Q: What does DFT-r2SCAN give for CdSi [Cmcm]?
A: The density is 5.202 g/cm³, the mean distance to the nearest neighbour is 2.483 Å, the lattice constant a is 4.620 Å, the lattice constant b is 10.22 Å, the lattice constant c is 3.801 Å and the mean distance from the Cd site to its 6 nearest neighbours is 3.001 Å.

Task: estimate the MACE-MPA-0 (machine-learned potential) result for Sn2Ge3C [P3m1] (+2.4% equibiaxial strain in (10-10)).
Answer: lowest optical phonon at the zone centre (negative if imaginary) 43.81 cm⁻¹

Task: estimate the DFT-r2SCAN result for InYAgNaI6 [R3].
Answer: static dielectric constant 12

Task: estimate the PET-OMat-S (machine-learned potential) result for Ga4NAs2P [R3m].
Answer: formation energy -0.2 eV per atom

Q: What does DFT-HSE06 give for Hg2PtCu3 [P-3m1]?
A: The theoretical band gap is 0.0 eV.

Task: estimate the MS1 result for Ga2Al2PSb2As [C2].
Answer: hole mass (harmonic mean over directions) 0.232 m_e and energy of mixing from Ga2Al2PAs3 and Ga2Al2PSb3 in the Fmm2 structure 6.552 meV/atom

Q: What does DFT-PBEsol give for ordered Mg0.75Cd0.25O [Pmmm] (+1.5% uniaxial deformation along [100])?
A: The lowest optical phonon at the zone centre (negative if imaginary) is 109.7 cm⁻¹, the mean electronic relative permittivity is 3.991 and the long-wavelength refractive index (mean over directions) is 1.998.

Q: What does DFT-r2SCAN give for barium monoxide [P63/mmc] (4 GPa) (remark: without LO-TO splitting)?
A: The highest zone-center phonon frequency is 282 cm⁻¹.
Measurements on BaO (Fm-3m) at ambient pressure find a highest zone-centre phonon of 146 cm⁻¹ (infrared TO mode).

Q: What does DFT-r2SCAN give for B5N2P2As [I-4m2] (7.5 GPa)?
A: The change in volume is -3.359 %.

Q: What does HSEsol give for ordered Sn0.2Ge0.8 [C2/m]?
A: The volume is 24 Å³ per atom.

Task: estimate the DFT-HSE06 result for full-Heusler SnCo2Mn (+1.5% uniaxial deformation along [110]).
Answer: density of states within about 0.2 eV of the Fermi level 0.567 states/eV per atom, spin polarisation near the Fermi level -61.12 % and largest spin moment on one atom 4.100 μB
Experiment gives unstrained SnCo2Mn (L2_1, Fm-3m) an ordered moment of 4 μB (for Mn).

Q: What does DFT-PBEsol give for AlGaO3 [R3c]?
A: The formation energy is -2.5 eV per atom.

Q: What does DFT-r2SCAN give for cesium bromide [P63/mmc]?
A: The volume is 48 Å³ per atom.

Q: What does DFT-r2SCAN give for BaAl2ZrO6 [P-3m1]?
A: The hole mass (harmonic mean over directions) is 1.400 m_e.

Task: estimate the DD-r²SCANH result for AcRbSe2 [P63/mmc] (keeping the RbAcTe2 lattice).
Answer: theoretical smallest direct gap 3.981 eV

Q: What does DFT-r2SCAN give for ZnMgGeS4 [I-4] (+1.2% uniaxial deformation along [110])?
A: The lowest optical phonon at the zone centre (negative if imaginary) is 108.7 cm⁻¹, the mean electronic relative permittivity is 5.018 and the long-wavelength refractive index (mean over directions) is 2.240.

Q: What does DFT-r2SCAN give for BaPbMgO2Br2 [Cm]?
A: The theoretical smallest direct gap is 3.221 eV.

Q: What does r²SCAN-L give for Zn3Zr4Hf [P4/mmm] (remark: doubtful: it relaxed to a cell whose proportions differ from the given one's by over 8%)?
A: The density of states within about 0.2 eV of the Fermi level is 0.760 states/eV per atom.

Q: What does r²SCAN+rVV10 give for ZrRu4Si3 [P4/mmm]?
A: The formation energy is -0.7 eV per atom.

Q: What does WC give for La2CaGeO [P4/mmm] (keeping the CaLa2SnO lattice)?
A: The theoretical band gap is 0.0 eV.

Task: estimate the DFT-r2SCAN result for PtZr6Si2 [P-62m].
Answer: resistivity at 300 K 78 μΩ cm

Q: What does DFT (LDA) give for TiNH [F-43m]?
A: The volume is 8 Å³ per atom.

Q: What does PET-OMAD-S (machine-learned potential) give for InGaAlN3 [P3m1]?
A: The shear modulus (Hill average) is 78.10 GPa, the Young's modulus (Hill average) is 202.1 GPa, the elastic constant C11 is 284.1 GPa, the elastic constant C12 is 106.2 GPa, the elastic constant C13 is 86.72 GPa and the elastic constant C33 is 343.6 GPa.

Task: estimate the DFT-r2SCAN result for PtSnS [Pca21] (remark: doubtful).
Answer: mean electronic relative permittivity 16.94 and long-wavelength refractive index (mean over directions) 4.115

Q: What does PET-OMat-S (machine-learned potential) give for FeCa2O2F2 [I4/mmm]?
A: The shear modulus (Hill average) is 47.04 GPa, the Young's modulus (Hill average) is 119.7 GPa, the elastic constant C11 is 174.6 GPa, the elastic constant C12 is 83.54 GPa, the elastic constant C13 is 35.65 GPa and the elastic constant C33 is 145.7 GPa.

Task: estimate the HSEsol result for RuTa2N [P-6m2].
Answer: lowest optical phonon at the zone centre (negative if imaginary) -149.3 cm⁻¹

Task: estimate the PBEsol+DMFT result for FeC2N2S2 [P-1].
Answer: largest lasting moment of a d shell in the paramagnet 3.744 μB and largest instantaneous moment of a d shell 3.791 μB

Task: estimate the PET-OMAD-S (machine-learned potential) result for AlCuPt2 [I4/mmm].
Answer: elastic Debye temperature 322.0 K

Task: estimate the DFT-PBEsol result for Hf2KN3 [P-3m1].
Answer: lowest optical phonon at the zone centre (negative if imaginary) 70.44 cm⁻¹, mean electronic relative permittivity 7.384, mean lattice thermal conductivity at 300 K 15.42 W/(m K), lattice thermal conductivity across the c axis at 300 K 21.09 W/(m K), lattice thermal conductivity along the c axis at 300 K 4.079 W/(m K) and mean lattice thermal conductivity at 300 K with a single isotope of each element 15.90 W/(m K)

Task: estimate the DFT-PBEsol result for ZnMg3Hg2S4Se2 [Pm].
Answer: formation energy -0.9 eV per atom

Task: estimate the DFT-r2SCAN result for B3N2P [P3m1].
Answer: lattice constant a 2.785 Å, lattice constant c 6.913 Å, density 3.269 g/cm³ and mean distance to the nearest neighbour 1.623 Å

Q: What does r²SCAN+D3(BJ) give for Ca2SCl2 [P-3m1] (remark: doubtful)?
A: The mean lattice thermal conductivity at 300 K is 5.619 W/(m K), the lattice thermal conductivity along the c axis at 300 K is 1.611 W/(m K) and the mean lattice thermal conductivity at 300 K with a single isotope of each element is 5.739 W/(m K).